YGa12Al3P16 [I-43m] | r2SCANh | volume per atom: 21 Å^3/atom
Nb3SeS3 [P21/m] | r2SCAN | volume per atom: 20 Å^3/atom
Ba-Zn-Al compound BaZn2Al5 [Immm] | r2SCAN | volume per atom: 20 Å^3/atom
calcium tin selenide (Ca2SnSe4) [Pnma] | r2SCAN | volume per atom: 31 Å^3/atom
lithium scandium oxide (LiSc4O5) [I4/m] | r2SCAN+rVV10 | volume per atom: 10 Å^3/atom
Cu2SiO3 [P2_12_12_1] | r2SCAN | volume per atom: 11 Å^3/atom
In3Al5O12 [Ia-3d] | HSE06+D3 | volume per atom: 10 Å^3/atom
rubidium lead oxide (Rb2PbO2) [P-1] | r2SCAN | volume per atom: 25 Å^3/atom
sodium niobium oxide (NaNbO2) [P6_3/mmc] | r2SCAN | volume per atom: 11 Å^3/atom [observed: volume = 11.01 Å³/atom (diffraction)]
paraelectric LN | r2SCAN | volume per atom: 11 Å^3/atom [observed: volume = 10.29 Å³/atom (diffraction)]
V13Mo26C26O [R3], ISPIN = 1 | r2SCAN | volume per atom: 11 Å^3/atom
Gd2OSe2 [Pnma] | r2SCAN | volume per atom: 23 Å^3/atom [observed: volume = 22.22 Å³/atom (153 K, diffraction)]
Pd-Pb compound Pd8Pb [I4/mmm] | r2SCAN | volume per atom: 16 Å^3/atom
hafnium iridium germanide (HfIrGe) [Pnma] | r2SCAN | volume per atom: 16 Å^3/atom
copper tantalum niobium selenide (Cu6TaNbSe8) [F-43m] | r2SCAN | volume per atom: 23 Å^3/atom
gadolinium silver silicide (Gd2AgSi3) [Imm2] | r2SCAN+rVV10 | volume per atom: 20 Å^3/atom
NeY3Ni19B10 [C2/m], ISPIN = 1 | r2SCAN | volume per atom: 10 Å^3/atom
copper germanide (Cu8Ge) [I4/mmm] | r2SCAN | volume per atom: 12 Å^3/atom
Sr-Pd-Cu compound Sr4PdCu3 [Pmm2] | r2SCAN | volume per atom: 28 Å^3/atom
potassium aluminate [I-42d] | r2SCAN+rVV10 | volume per atom: 14 Å^3/atom [observed: KAlO2 (Pbca): volume = 14.35 Å³/atom (300 K, diffraction)]
potassium zinc sulfide (K2ZnS2) [Ibam] | r2SCAN | volume per atom: 26 Å^3/atom
magnesium tungsten nitride (Mg2WN3) [C2/c] | r2SCAN | volume per atom: 12 Å^3/atom
potassium palladium oxide (KPd3O4) [Pm-3n] | r2SCAN | volume per atom: 12 Å^3/atom
sodium manganese tin oxide (Na32Mn7SnO32) [P1] | r2SCAN+U | volume per atom: 13 Å^3/atom